Computed values

OFR2 gives SnAuSc in Pnma an E_form of -0.63 eV/atom.
DD-RSH-CAM gives C4H10Cl2N6O4Zn in P21/c a calculated smallest valence-to-conduction band gap at the same k-point of 8.862 eV.
DFT-r2SCAN predicts that Sb2STe2 in Cm has a conduction-band effective mass of 0.17 m0.
PET-OMat-S (machine-learned potential) gives InSc2S in P63/mmc an atomic volume of 21.2 Å3/atom.
SevenNet-l3i5 (machine-learned potential) predicts that NiV6Si in Pm-3 has a polycrystalline shear modulus in the Voigt-Reuss-Hill approximation of 55.80 GPa, a Young's modulus (Voigt–Reuss–Hill average) of 151.9 GPa, a c11 of 248.6 GPa, a c12 of 149.9 GPa, a c44 of 60.55 GPa and a Poisson's ratio from the Hill-averaged bulk and shear moduli of 0.361.
DFT-r2SCAN predicts that TiSn2O4 in P42/mbc has a conduction-band effective mass of 1.36 m0.
DFT-HSE06 gives HgAg2SiS3Se in Cm (remark: doubtful: it includes the strain energy of another functional's geometry) an E_form of -0.39 eV/atom.
DFT-HSE06 predicts that BaPtIrGa2 in I-4m2 has a calculated bandgap energy of 0.00 eV.
DFT-PBEsol gives Cd3PbSeTe3 in Pmm2 (-0.5% biaxial strain in the (001) plane) a strain energy of 0.206 meV per atom and a half-trace of the in-plane stress tensor (compression negative) of -0.148 GPa.
TM predicts that InSrAs in P-6m2 has an atomic volume of 27.8 Å3/atom.
DFT-r2SCAN gives Fe4MnV in F-43m (remark: doubtful) a K0 of 138 GPa.
PET-OMat-S (machine-learned potential) predicts that Cd6Cs3Rb3AsP5 in P31m has a K0 of 24 GPa.
DFT-PBEsol gives ordered CdS0.8Se0.2 in I4/m (-1% uniaxial strain along [001]) a strain energy of 0.809 meV per atom and a uniaxial stress (+ tensile, − compressive) of -1.209 GPa.
PBEsol+DMFT gives Co3RuMo2 in R-3m a maximum PM-phase persistent d-shell moment of 0.485 μ_B, a largest instantaneous d-shell magnetic moment of 1.819 μ_B and a quasiparticle mass renormalisation of 1.562.
DFT-HSE06 predicts that ordered ZnSe0.125Te0.875 in Pmm2 has a calculated bandgap energy of 1.95 eV.
MACE-MPA-0 (machine-learned potential) predicts that Cd2SrSb2 in P-3m1 (on the lattice of SrCd2As2) has a polycrystalline shear modulus in the Voigt-Reuss-Hill approximation of 18.34 GPa, a Young's modulus (Voigt–Reuss–Hill average) of 51.00 GPa, a c11 of 119.9 GPa, a c12 of 72.99 GPa, a c13 of 57.14 GPa and a c33 of 95.23 GPa.
DFT-r2SCAN gives NbTiBa2O6 in P4/mmm (+1.12% shear strain between [100] and [001]) a mean nearest-neighbour distance of 2.179 Å, a shortest O–X distance (X in the first shell) of 2.023 Å and a maximum distance from O to its first-shell neighbors of 2.027 Å.
DFT-r2SCAN gives Au2Pd in Fmmm an atomic volume of 16.7 Å3/atom.
bond-order (force field) gives SC16 gallium monoarsenide (+1% uniaxial strain along [110]) an atomic volume of 20.8 Å3/atom. In experiments on unstrained GaAs (F-43m), the volume is 22.59 Å³/atom (diffraction).
DFT-r2SCAN gives Ta4SnC2S in P-6m2 a mass per unit volume of 12.67 g/cm³, a mean nearest-neighbour distance of 2.342 Å, a lattice constant a of 3.291 Å, a c-axis length of 12.56 Å and a ⟨d⟩ from the S site to its 6 NNs of 2.607 Å.
DFT-r2SCAN gives Ni4S in P-421c an E_form of -0.10 eV/atom.
DFT-PBEsol gives MoZrSi in Pnma an E_form of -0.78 eV/atom.
AM05 gives Y6As2SbBi3 in C2/m (-3% uniaxial strain along [100]) a density of states within about 0.4 eV of the Fermi energy of 0.175 states/eV per atom.
AM05 predicts that Pb2HfTiO6 in Fm-3m has a conduction-band effective mass of 0.78 m0.